Calculated properties

With rVV10, we obtain for Ge2Bi2STe4 [R3m] an average volume per atom of 32 Å³ per atom. Calculations on Bi3InS6 [R3m] (+3% (0001) biaxial strain) with DFT-LDA yield an average volume per atom of 24 Å³ per atom. Calculations on TiSi2Se6 [P-31m] with HISS yield an average volume per atom of 20 Å³ per atom. Calculations on Rb3CuI2 [Immm] (+0.5% (001) biaxial strain) with SG4 yield an average volume per atom of 48 Å³ per atom. With GGA-PBEsol, we obtain for PdRh2 [Immm] an average volume per atom of 14 Å³ per atom. Calculations on YPt3P [P4mm] (-1% biaxial strain in the (001) plane) with MS-PBEl yield an average volume per atom of 17 Å³ per atom. With HSE06 hybrid DFT, we obtain for VPbO2 [R-3m] an average volume per atom of 14 Å³ per atom. Calculations on Y5Mg [P-6m2] with PET-OMAD-S (machine-learned potential) yield an average volume per atom of 30 Å³ per atom. With r2SCAN meta-GGA, we obtain for Sc3AuIn2 [P4/mmm] an average volume per atom of 21 Å³ per atom. Calculations on Cs2TeO4 (cesium tellurate) [I-42m] with r²SCAN+D3(BJ)-ATM yield an average volume per atom of 33 Å³ per atom. With PET-OMAD-S (machine-learned potential), we obtain for CdSn2Se2Te [P3m1] an average volume per atom of 26 Å³ per atom. Calculations on VMoP2 [P-3m1] with GGA-PBEsol yield an average volume per atom of 13 Å³ per atom. Calculations on Ca3MgCu2 [P4/mmm] (-0.5% biaxial strain in the (100) plane) with HSE06 hybrid DFT yield an average volume per atom of 26 Å³ per atom. With DFT-LDA, we obtain for SrCaO2 [Pnma] an average volume per atom of 15 Å³ per atom. Calculations on Rb5CuSbAs [R3m] with r²SCAN+D3(BJ)+SOC yield an average volume per atom of 36 Å³ per atom. With GFN1-xTB (tight binding), we obtain for Si5Ge3Sn2 [R3m] (at 2 gigapascals) an average volume per atom of 24 Å³ per atom. With GGA-PBEsol, we obtain for Li2PtS2 [Cmc21] an average volume per atom of 16 Å³ per atom. With r²SCAN+SOC, we obtain for Y6C2NO3 [C2/m] an average volume per atom of 15 Å³ per atom. Calculations on Tl2AlH5 [P4/mmm] with HSE06 hybrid DFT yield an average volume per atom of 16 Å³ per atom. With SG4, we obtain for RbAlTe2 [I4/mcm] an average volume per atom of 33 Å³ per atom. With HSE06 hybrid DFT, we obtain for InAl3P2Sb2 [Cm] an average volume per atom of 26 Å³ per atom. As measured, CaMg2Bi2 (P-3m1) at ambient pressure has a volume of 29.57 Å³/atom (173 K, diffraction). Calculations on CaMg2Bi2 [P-3m1] (at 0.5 GPa) with WC yield an average volume per atom of 29 Å³ per atom. Calculations on V3Al [P4/mmm] (-2.4% (100) biaxial strain) with r²SCAN-L yield an average volume per atom of 13 Å³ per atom. Calculations on NaBiSe2 [R-3m] with GGA-PBEsol yield an average volume per atom of 26 Å³ per atom.